| Compound | Space group | System | measured | Functional | Result |
|---|---|---|---|---|---|
| scandium manganese chloride (ScMnCl5) | C2/c | ↑↑ spin arrangement | - | BEEF-vdW | calculated bandgap 2.42 eV |
| Ga2S3 (digallium trisulfide) | R-3m | pressure: 4.5 GPa | Ga2S3 (Cc) at ambient pressure: volume 21.34 Å³/atom (294 K, diffraction) | rVV10 | cell volume per atom 18.1 Å³ per atom |